First-principles data

At the PBE0 level, monoclinic InTe (indium monotelluride) [C2/m, no. 12] (remark: doubtful: the step to a band edge, which was taken from another method's bands, may not hold here) shows a calculated minimum direct band gap of 1.209 eV. Measurements on InTe (I4/mcm) find a band gap of 0.22 eV (polycrystal, optical absorption).
At the DFT (LDA) level, SbZn3 [Pm-3m] shows an atomic volume of 16.9 Å^3/atom.
At the DFT-PBEsol level, NaCl-type indium(III) antimonide (uniaxial strain ε = -1% along [111]) shows a length of lattice vector a of 6.037 angstrom, a crystal density of 7.141 g/cm³, a mean NN distance of 3.019 angstrom, a shortest In–neighbor distance in the first coordination shell of 3.019 angstrom, a longest In–neighbour distance in the first coordination sphere of 3.019 angstrom and an average lateral strain of 0.464 %. When unstrained InSb (zincblende, F-43m) is measured, the density is 5.74 g/cm³ (solid at the melting point).
At the PET-MAD-S 1.6+D3(BJ) (machine-learned potential) level, Al2B4N5As [Amm2] shows a lowest zone-center optical phonon frequency (negative if imaginary) of -172.2 cm⁻¹.